Computed values

r²SCAN+D3(BJ)-ATM gives CaAu₂SiSTe₃ (Cm, #8) a ΔE_f of -0.54 eV/atom.

PET-OMat-S (machine-learned potential) predicts that FeVO4 (F222) has a volume of 11.6 Å³ per atom. In the lab, FeVO4 (Cmcm) shows a volume of 11.86 Å³/atom (diffraction).

rVV10 gives La3Tl3Se2STe3 (Cm) (remark: doubtful: it includes the strain energy of another functional's geometry) a mixing enthalpy with respect to R3m LaTlSeTe and R3m LaTlSTe of 0.448 meV/atom.

GGA-PBEsol predicts that ordered Fr₂Se₀.₅S₂.₅ (Cm, #8) has a harmonic mean of the directional hole effective masses of 2.873 m0, a shear modulus (VRH average) of 6.71 GPa, a Young's modulus E in the Hill approximation of 17.13 GPa, an ω_max(Γ) of the simulation cell of 453.8 1/cm, a mixing enthalpy with respect to Cmc21 Fr₂Se₃ and Cmc21 Fr₂S₃ of 0.340 meV/atom and a Poisson's ratio ν_H in the Hill approximation of 0.276.